{"formula": "Ga₂AsBi", "sg": "R3m, #160", "case": "(112̄0) face, 10.5 Å thick film", "xc": "PBE", "VBM depth below vacuum [eV]": 4.33}
{"formula": "MgZnO2", "sg": "Cmmm", "case": "neutral Li interstitial, 32-atom cell, from the pure elements", "xc": "SevenNet-l3i5+D3(BJ) (machine-learned potential)", "ΔE_f [eV]": -0.51}
{"formula": "BaCaF₄", "sg": "R3̄m, #166", "case": "Na incorporated on the Ba sublattice, 1/4 substitution", "xc": "PBE", "total spin moment m_s of the cell [μB]": 1, "largest single-site spin moment (m_max) [μB]": 0.175}
{"formula": "ReSTe", "sg": "R3m, #160", "experiment": "ReSTe (F-43m): volume 21.11 Å³/atom (296 K, diffraction)", "xc": "rev-vdW-DF2", "volume [Å³/atom]": 21.0}
{"formula": "SnPb₅S₄Se₂", "sg": "Cmmm, #65", "xc": "PBEsol", "bulk modulus K [GPa]": 58}
{"formula": "dicalcium stannate", "sg": "Pbam, #55", "experiment": "band gap 5.05 eV", "xc": "PBEsol", "calculated minimum direct band gap [eV]": 2.853}
{"formula": "TaTi₃Si₄", "sg": "Pmmm, #47", "case": "neutral Ti vacancy (site 1 of 3), 32 atoms per supercell", "xc": "PBEsol", "D(E) averaged from about 0.4 eV below to about 0.4 eV above E_F [states/eV per atom]": 0.594}
{"formula": "coccinite (mercury diiodide)", "case": "two-dimensional (2D) nanosheet, layer number N = 1", "xc": "r²SCAN+D3(BJ)", "electron effective mass [mₑ]": 0.46}
{"formula": "Cd₂InVAs₄", "sg": "I4̄, #82", "case": "Tl incorporated on the Cd sublattice (site 2 of 2), 1/8 substitution", "xc": "PET-OMat-S (machine-learned potential)", "substitutional energy [eV]": 0.20}
{"formula": "HgZnSe₂", "sg": "P6₃mc, #186", "xc": "PET-OMAD-S (machine-learned potential)", "bulk modulus K [GPa]": 55}
{"formula": "PbSnF4", "sg": "C2221", "case": "Sb substituting for Sn, 1 in 4", "xc": "LDA", "remark": "doubtful", "total spin moment m_s of the cell [μB]": 0.334, "largest single-site spin moment (m_max) [μB]": 0.071}
{"formula": "Nb₂CN", "sg": "P3̄m1, #164", "case": "(101̄0) face, 10.4 Å thick film", "xc": "SevenNet-l3i5 (machine-learned potential)", "surface energy [J m⁻²]": 2.16}